Computed values

| Compound | Space group | System | Theory | Remark | Result | experiment |
|---|---|---|---|---|---|---|
| Ti₂CaBaO₆ | Amm2, No. 38 | N_O (3-fold site), 1 in 18 | GGA-PBEsol | - | substitution energy E_sub 5.22 eV | - |
| monoclinic Li2ZrO3 | C2/c | - | HSE06@PBE | - | theoretical E_g^dir 5.836 eV | smallest direct gap = 5.5 eV (powder, UV-vis diffuse reflectance) |
| In₂SeS | P3m1, No. 156 | - | PBE+D3(BJ) | - | cell length a 3.956 Å; lattice parameter c 32.95 Å | - |
| AgS(010) surface | C2/c, No. 15 | 4.2 Å film | GGA-PBEsol | - | work function φ 5.40 eV | - |
| WTe₂ | Pmn2₁, No. 31 | - | PBE+D3(BJ) | - | cell length a 3.483 Å; b 6.263 Å; lattice parameter c 13.64 Å; density 9.796 g/cm³; average distance from each atom to its closest neighbor 2.746 Å; average spacing between neighboring layers 6.822 Å | a = 3.496, b = 6.282, c = 14.073 Å (orthorhombic Td, earlier experimental lattice parameter, on the paper's own axes), density = 9.4 g/cm³ |
| PtAsBr | P3m1, No. 156 | two-dimensional crystal, 2 layers | PBE+D3(BJ) | - | average distance from each atom to its closest neighbor 2.547 Å; z_max − z_min of the atomic positions 9.063 Å; average spacing between neighboring layers 6.009 Å | - |
| MnP-type SnPd(100) surface | - | 6.1 Å film | r²SCAN | - | average distance from each atom to its closest neighbor 2.653 Å; extent of the slab's atomic coordinates along the surface normal 5.395 Å; minimum interatomic distance 2.630 Å | - |
| Cu₂AgNi(100) surface | I4̄m2, No. 119 | 5.5 Å film | GGA-PBEsol | - | surface formation energy 1.72 J m⁻² | - |
| Ta₂TiSi₆(001) surface | C222, No. 21 | 6.6 Å film | MACE-MPA-0 (machine-learned potential) | - | surface formation energy 1.98 J m⁻² | - |
| B2 AlFe | - | - | GGA-PBE | - | cell length a 2.882 Å | a = 2.913 Å (body-centred cubic) |
| GeSb2Se4 | - | Cl substituting for Se (next to 3 Ge) in a sheet, 1 in 16 | GGA-PBEsol | - | cell length a 3.977 Å; z_max − z_min of the atomic positions 10.24 Å; average bond length at the dopant site (3 nearest neighbors) 2.712 Å; relative variation of the area per atom 1.450 % | - |
| anatase TiO₂ | - | - | PET-OMat-S (machine-learned potential) | - | volume 11.7 Å³ per atom | volume = 11.36 Å³/atom (diffraction) |
| 1T-TiSe₂ | - | two-dimensional crystal, 1 layer | r2SCAN+D3(BJ) | doubtful | work function φ 5.40 eV | - |
| GeSn₃O₈ | P4̄m2, No. 115 | - | GGA-PBEsol | - | volume 26.6 Å³ per atom | - |
| Zr₂HfN₃(101̄0) surface | P3̄m1, No. 164 | 8.3 Å film | PET-OMAD-S (machine-learned potential) | - | surface formation energy 2.81 J m⁻² | - |
| hexagonal-diamond Ge(0001) surface | P6₃/mmc, No. 194 | 10.0 Å film, hydrogen-capped | RPBE | - | EA 3.75 eV | - |
| Pt₃TeSSe₄ | Cm, No. 8 | Br_Se (site 1 of 4), 1 in 12 | rev-vdW-DF2 | - | electronic density of states near the Fermi level (within about 0.4 eV) 0.341 states/eV per atom | - |
| SrCl₂ | - | (010) thin film, about 13 Å thick, with I for the outermost Cl | HSE | - | theoretical band-gap energy 4.92 eV | - |
| Zr₃CN₂ | Immm, No. 71 | - | GGA-PBEsol | - | formation energy -1.67 eV per atom | - |
| SnCdNa₂Se₄(010) surface | C2/m, No. 12 | 8.0 Å film | GGA-PBEsol | - | EA 3.92 eV | - |
| Sr₂BN₂Br | R3̄m, No. 166 | neutral V_Sr, 24-atom cell | r²SCAN | - | total spin magnetic moment of the cell 2 μ_B; highest spin magnetic moment among all atomic sites 0.355 μ_B | - |
| cubic SrF₂(111) surface | - | 10.2 Å film | PW91 | - | theoretical E_g^dir 6.365 eV | - |
| Ti2SiGe | P-6m2 | neutral Si vacancy, 36-atom cell, from the pure elements | TPSS | doubtful: it includes the strain energy of another functional's geometry | formation enthalpy 2.54 eV | - |
| CdPbS₂(101̄0) surface | R3̄m, No. 166 | 3.5 Å film | GGA-PBEsol | - | IP 4.38 eV | - |
| SnGe | Iba2 | - | GGA-PBE | - | volume 27.8 Å³ per atom | - |
| BiSbSe2Te | C2/m | sheet, 2 layers | PBE+D3(BJ) | - | average distance from each atom to its closest neighbor 2.882 Å; z_max − z_min of the atomic positions 16.91 Å; average spacing between neighboring layers 9.652 Å | - |
| PbSb2O6-type SrSb2O6 | P-31m | (10-11) surface, 10.5 Å film | HSE06@PBE | - | theoretical band-gap energy 3.91 eV | bulk SrSb2O6 (P-31m): band gap = 5.0 eV (powder, optical) |
| wurtzite InN | P63mc | (11-20) surface, 5.4 Å film | r²SCAN | - | surface formation energy 1.57 J m⁻² | - |
| Al₂Ga₂InP₅ | Imm2, No. 44 | - | SevenNet-0+D3(BJ) (machine-learned potential) | - | volume 21.1 Å³ per atom | - |
| SnCdSb₂ | R3m, No. 160 | neutral Cd_Sb (next to 3 Cd and 1 Sn), 28-atom cell, from the pure elements | GGA-PBEsol | - | formation enthalpy 0.87 eV | - |
| C5Si | P3m1 | neutral C interstitial, under +0.75% of biaxial strain in the (0001) plane ({111} on the underlying cubic axes), 54-atom cell, Si-rich | r²SCAN | doubtful: it includes the strain energy of another functional's geometry | formation enthalpy 5.10 eV | - |
| AlInPSb | P3m1, No. 156 | - | PET-MAD-S 1.6 (machine-learned potential) | - | formation energy -0.26 eV per atom | - |